First-principles data

Compound  Symmetry  Case  Functional  Remark  Result  measured
RhBaO6I  P312, No. 149  P = 10 GPa  hybrid DFT (HSE06)  -  cell length c 5.497 Å; ρ_calc 6.156 g cm⁻³; distance from barium to the closest atom in its first coordination shell 2.553 Å; maximum first-shell bond length around barium 2.553 Å; volume change -8.078 %  -
n-decane (C10H22)  -  P = 1.5 GPa  rVV10  -  electron band mass 0.79 m_0  -
AlLaF6  Fm-3m, No. 225  -2% axial strain in the [110] direction  DFT (r2SCAN)  -  E(ε) − E(0) 0.981 meV per atom; σ (uniaxial, tension positive) -0.874 GPa  -
PdLa4O7  C2/m, No. 12  -  SevenNet-0 (machine-learned potential)  -  cell volume per atom 15.7 Å³/atom  volume 15.51 Å³/atom (diffraction)
ScCuOTe  R-3m  -  DFT (r2SCAN)  -  cell volume per atom 17.0 Å³/atom  -
SrIrPd  Imma  -  DFT-PBEsol  -  ΔHf -0.39 eV per atom  -
KHCl2  R-3m, No. 166  with the lattice vectors of KHBr2  DFT (r2SCAN)  -  Voigt–Reuss–Hill shear modulus 3.01 GPa; Hill-averaged Young's modulus 7.19 GPa; elastic stiffness coefficient c11 6.78 GPa; elastic stiffness coefficient c12 1.55 GPa; elastic stiffness coefficient c13 1.36 GPa  -
Cu3Ti4  I4/mmm, No. 139  -  MACE-MPA-0 (machine-learned potential)  -  Voigt–Reuss–Hill shear modulus 52.05 GPa; Hill-averaged Young's modulus 138.3 GPa; elastic stiffness coefficient c11 174.4 GPa; elastic stiffness coefficient c12 110.1 GPa; elastic stiffness coefficient c13 120.8 GPa; elastic stiffness coefficient c33 161.3 GPa  -
CuTiHf  P4/nmm, No. 129  under biaxial strain of -0.75% in the (110) plane  DFT (r2SCAN)  -  N(E) within ~0.2 eV of EF 0.510 states/eV per atom; E(ε) − E(0) 1.238 meV per atom; avg. in-plane stress (+ = tension) -1.421 GPa  -
magnesium orthostannate (Mg2SnO4)  C2/m, No. 12  +1.5% axial strain in the [100] direction  DFT (LDA)  -  electron band mass 0.29 m_0  -
SnSi8C  R3m, No. 160  -  DFT (r2SCAN)  -  bulk modulus 92 GPa  -
L12 TiAl3  Pm-3m  -  HSE03  -  calculated band gap 0.00 eV  TiAl3 (phase not stated): band gap 0 eV (metallic, no gap)
CsSrH3  Pm-3m  +1% uniaxial strain along [001]  GW (G0W0@PBE)  -  calculated band gap 4.88 eV  -
TlRb4H5  R-3m, No. 166  -  SevenNet-0 (machine-learned potential)  -  frequency of the lowest Γ-point optical mode (negative values denote imaginary frequencies) -182.8 cm-1  -
Sr2Ca2MgCdP4  Cm  -1% uniaxial strain along [100]  DFT (r2SCAN)  -  electron band mass 0.37 m_0  -
Zr4N3  Cmmm  -  DFT (r2SCAN)  -  cell volume per atom 13.8 Å³/atom  -
MnCo4Pd4  I4/mmm  on the lattice of MnCo4Ni4  MACE-MPA-0 (machine-learned potential)  -  elastic stiffness coefficient c44 200.7 GPa; polycrystalline Poisson's ratio ν (Hill average) 0.345; longitudinal sound velocity vl (polycrystalline) 7.316 km s⁻¹; shear sound speed (polycrystalline) 3.555 km s⁻¹; elastic-constant Debye temperature TD 531.8 K  -
bismuth selenochloride (BiSeCl)  P21/m, No. 11  -  RPA@r2SCAN  -  ΔHf -0.69 eV per atom  -
bismuth telluride (Bi2Te3)  P21/m, No. 11  -  optPBE-vdW  -  onset energy of strong light absorption (abs. coeff. 10/μm) 1.210 eV; 589 nm reflectivity 62.94 %; optical constant n at 589 nm 5.808; k (589 nm) 4.043; optical constant n at 193 nm 1.527; k (193 nm) 1.103  Bi2Te3 (R-3m): refractive index 9 (at 15000 nm)
NbLu2LiO6  P21/c, No. 14  with the lattice vectors of LiLa2NbO6  DFT (r2SCAN)  doubtful  hole effective mass mh* harmonically averaged over directions 3.391 m_0  -
Mo6Ta  I4/mmm, No. 139  -  DFT (r2SCAN)  -  ΔHf -0.08 eV per atom  -
In4CuY5  P4/mmm, No. 123  -  DFT-PBEsol  -  ΔHf -0.51 eV per atom  -
calcium thiogallate (CaGa2S4)  I422, No. 97  -  DFT-PBEsol  -  ΔHf -1.12 eV per atom  -
SnCuPd2  Pmma, No. 51  -  DFT (r2SCAN)  -  unit-cell edge length a 7.890 Å; b-axis length 3.939 Å; cell length c 7.953 Å; ρ_calc 10.62 g cm⁻³; average nearest-neighbor distance 2.726 Å; shortest Pd nearest-neighbor distance 2.687 Å  SnCuPd2 (cabriite, Pmmm): density 11.1 g/cm³ (directly measured, natural mineral)